optB86b-vdW+U run on MnCaF6 (R-3), -4.5% [0001] uniaxial strain, lateral dimensions fixed finished: largest local magnetic moment (spin contribution) = 2.909 μB
LDA+U run on FeTlB2O6 (R-3), using the InFeB2O6 cell parameters finished: largest local magnetic moment (spin contribution) = 4.301 μB
MS0 run on manganese orthovanadate (P-1) finished: largest local magnetic moment (spin contribution) = 4.470 μB; vs lab value: Mn3V2O8 (Cmce): ordered moment = 4 μB (for Mn, 3.04 K, neutron powder diffraction)
LAK run on HfVF6 (Fm-3m), on the lattice of HfNbF6 finished: largest local magnetic moment (spin contribution) = 2.699 μB
r2SCAN+SOC run on Ag3Ru (P-6m2) (remark: doubtful) finished: largest local magnetic moment (spin contribution) = 1.302 μB
PBEsol+SOC run on Mn2MgO3 (C2/m) finished: largest local magnetic moment (spin contribution) = 4.282 μB, largest magnitude of the atomic orbital moment μ_L = 0.001 μB
r2SCAN+SOC run on copper(III) fluoride (C2/m) finished: largest local magnetic moment (spin contribution) = 1.125 μB, largest magnitude of the atomic orbital moment μ_L = 0.068 μB
HSE12 run on Al2NiS4 (C2/m), using the NiGa2S4 cell parameters finished: largest local magnetic moment (spin contribution) = 1.590 μB